DFT results

compound & symmetry & case & method & result & lab value \\
\hline
Ti21W2O48 & Pmm2 & - & r2SCAN+U & density 4.71 g/cm³; decomposition energy (negative if stable) 34 meV/atom & - \\
monoclinic Si5O2N2 & P21, #4 & - & HSE & calculated E_g 1.8 eV & - \\
orthorhombic Y2IrSi & Amm2, #38 & - & r²SCAN & B_0 99 GPa & - \\
monoclinic NaSiBO4 & Cc, #9 & element: Na & r²SCAN & sodium binding energy (weakest-bound atom) 5.27 eV; deinsertion voltage for the most easily removed sodium atom 5.27 V; effective volume of the most weakly bound Na atom -0.8 Å^3; change in net cell magnetisation due to a single neutral Na vacancy 1 Bohr magnetons; Na deintercalation onset voltage 5.27 V & - \\
HfTiO4 & P2/c & - & r²SCAN & mean atomic volume 10 Å3/atom & - \\
pyrite-type silica & - & - & r²SCAN & density 4.55 g/cm³; decomposition energy (negative if stable) 543 meV/atom; cohesive energy E_c 5.93 eV atom⁻¹ & SiO2 (hexagonal): density = 2650 kg/m³ (298 K); SiO2 (phase not stated): cohesive energy = 433 kcal/mol \\
monoclinic lead diselenite & P21/c, #14 & - & r2SCAN+rVV10 & total magnetic moment per atom 0.0 μB per atom & - \\
triclinic AgZn3GaS5 & P1, #1 & - & r²SCAN & calculated smallest valence-to-conduction band separation at the same k-point 2.17 eV & - \\
rhombohedral lithium zirconium nitride & R-3m, #166 & - & r²SCAN & mean atomic volume 10 Å3/atom & - \\
HgIn2Te2 & P21/m & (001) surface & r2SCAN+rVV10 & WF 4.5 eV & - \\
chalcopyrite copper aluminum disulfide & - & nickel substitutional on copper (Ni_Cu) & the study of a defect (r2SCAN, along one configuration coordinate) & room-temperature linewidth of the acceptor emission band 0.25 eV; HR factor of the defect 4.5 & - \\
hexagonal silicon nitride & P63/m, #176 & - & r²SCAN & formation enthalpy -1.2 eV atom⁻¹ & Si3N4 (P63): formation enthalpy = -828 kJ/mol (powder, 298.15 K, fluorine combustion calorimetry) \\